* alpha-GeTe (R3m): SCAN elastic constant C33 51.4 GPa, elastic constant C44 36.0 GPa, elastic constant C66 43.6 GPa
* MgCu2 (Fd-3m): vdW-DF3-opt2 elastic constant C33 133 GPa, elastic constant C44 45.6 GPa, elastic constant C66 45.6 GPa; vs measured: C44 = 42.3 GPa
* LaAuSb2 (P4/nmm): revPBE+D3 elastic constant C33 92.9 GPa, elastic constant C44 40.3 GPa, elastic constant C66 53.3 GPa
* bcc rubidium: MS2 elastic constant C33 3.2 GPa, elastic constant C44 2.1 GPa, elastic constant C66 2.1 GPa; vs measured: C44 = 1.71 GPa (cubic, single crystal, 170 K)
* scheelite YLF: optB86b-vdW elastic constant C33 163 GPa, elastic constant C44 38.6 GPa, elastic constant C66 22.4 GPa; vs measured: C33 = 156 GPa (tetragonal, single crystal, 298 K), C44 = 40.9 GPa (single crystal), C66 = 17.7 GPa (tetragonal, single crystal, 298 K)
* α-lithium oxide: MS2 elastic constant C33 220 GPa, elastic constant C44 62.3 GPa, elastic constant C66 62.3 GPa; vs measured: C44 = 59 GPa (300 K, inelastic neutron scattering)